Calculated properties

| Compound | Space group | Case | Functional | Theoretical band-gap energy [eV] | measured |
|---|---|---|---|---|---|
| Bi2Sb2Se3TeS2 | - | nanosheet | HSE06@PBE | 1.04 | - |
| BaH2 | Fm-3m | - | HSEsol | 2.04 | - |
| SrHfO3 | P4mm | - | DFT-HSE06 | 5.32 | SrHfO3 (cubic perovskite, Pm-3m): band gap 6.1 eV |
| InAlSb2 | P3m1 | - | DFT (LDA) | 0.32 | - |
| YScIn2N4 | R3m | - | DFT-PBEsol | 1.04 | - |
| NaInSe2 | R-3m | - | DFT-PBEsol | 1.01 | - |
| BiOI | - | nanosheet, uniaxial Δa/a_0 = +3%, with a the shortest lattice vector | PBE0@PBE | 2.97 | - |
| Na2ClI | Amm2 | at the lattice parameters of In2ClI | rev-vdW-DF2 | 3.04 | - |
| TiHfO4 | Cmmm | +1.6% biaxial strain in (001), no Poisson relaxation | DFT (LDA) | 2.05 | TiHfO4 (orthorhombic, Pbcn): optical gap 3.42 eV (nanostructure, nanocrystalline sputtered film, allowed indirect transition, optical transmission) |
| MgPbO2 | - | nanosheet | PBE0@PBE | 4.54 | - |
| Ga3PAsBi | Imm2 | - | TPSS | 0.00 | - |
| Ba3In2O6 | I4/mmm | -2.4% isotropic strain within the (100) plane | PBEsol0 | 2.99 | unstrained Ba3In2O6 (tetragonal, I4/mmm): band gap 2.8 eV (powder) |
| wurtzite MgS | P63mc | - | DFT (LDA) | 3.19 | - |
| SnGe2SiO8 | C2 | - | PBE+D3(BJ) | 3.01 | - |
| Y2Sc3N5 | R-3m | uniaxially strained by -3% along [0001] | DFT-PBEsol | 0.00 | - |
| wurtzite BN | - | under +2.25% shear between [1-100] and [11-20] | non-SCC DFTB (tight binding) | 8.58 | unstrained BN (hexagonal layered, P63/mmc): band gap 6.08 eV (two-photon excitation spectroscopy) |
| orthorhombic NaTaO3 | Pnma | at 8 GPa | HSE06@PBE | 4.81 | NaTaO3 (orthorhombic, Pnma) at ambient pressure: band gap 4.1 eV (direct) |
| ScVNb2O8 | C222 | - | WC | 0.00 | - |
| GaInAlN3 | Imm2 | - | DFT-PBEsol | 1.25 | - |
| HfGe3O8 | Cmmm | - | HSE06@PBE | 3.67 | - |
| CsLuS2O8 | C2/m | +0.5% isotropic strain within the (100) plane | DFT-PBE | 5.57 | - |
| YTlBr4 | Cmmm | - | GW (G0W0@PBE) | 4.73 | - |
| BaGa2HfO6 | I-42m | - | PBE0@PBE | 5.07 | - |
| BaSc2TiO6 | R32 | - | DFT-PBE | 2.05 | - |